First-principles data

Within DFT (r2SCAN), CsI2 (C2/m) (-1% biaxial strain in the (100) plane) is found to have a largest Cs–ligand distance in the first coordination shell of 4.326 Å and an out-of-plane strain ε_⊥ for the (100) orientation of 0.638 %. Within DFT (PBEsol), Ba3O6Sc2 (I4/mmm, no. 139) is found to have an E_form of -3.14 eV per atom. Within DFT (PBEsol), S4VY (I4_1/a, no. 88) is found to have a harmonic mean of the directional hole effective masses of 1.135 m0, an elastic modulus C11 of 110.5 GPa, an elastic modulus C12 of 63.58 GPa, an elastic modulus C13 of 58.52 GPa and an elastic modulus C33 of 99.79 GPa. Ag2Ga2SSeTe2 (C2, no. 5) (+1% biaxial strain parallel to (001)) was studied in PBE0+SOC (remark: without LO-TO splitting), where its highest optical phonon frequency at Γ equals 320 cm^-1. Within DFT (PBEsol), Li3NaSe4Sr2 (Cm, no. 8) is found to have a bulk modulus K of 37 GPa. Within PET-OMat-S (machine-learned potential), V2AlC (R-3m) is found to have an elastic modulus C44 of 47.06 GPa, a Poisson's ratio from the Hill-averaged bulk and shear moduli of 0.284, a longitudinal wave speed c_L in a polycrystal of 7.304 km s⁻¹, an isotropic aggregate V_S of 4.010 km s⁻¹ and a Debye characteristic temperature from elastic data of 577.4 K. Experiment gives V2AlC (211 MAX phase, P63/mmc) a Poisson's ratio of 0.2 and a Debye temperature of 681 K (calorimetric). Experiment gives V2AlC (P63/mmc) a longitudinal speed of sound of 7.989 km/s (polycrystal, ultrasonic speeds of sound) and a transverse speed of sound of 4.91 km/s (by ultrasonic pulse echo, on a polycrystal). Within rVV10, Nb3Te2 (I4/mmm, no. 139) (+1% biaxial strain parallel to (001)) is found to have a density of electronic states g(E) within roughly 0.2 eV on either side of the Fermi level of 0.558 states/eV per atom, a strain energy per atom of 3.651 meV per atom and an average in-plane stress (σ_xx + σ_yy)/2 (tensile > 0) of 2.315 GPa. Within PBEsol+DMFT, Ga2MnRu3 (P-3m1, no. 164) is found to have a theoretical E_gap of 0.00 eV.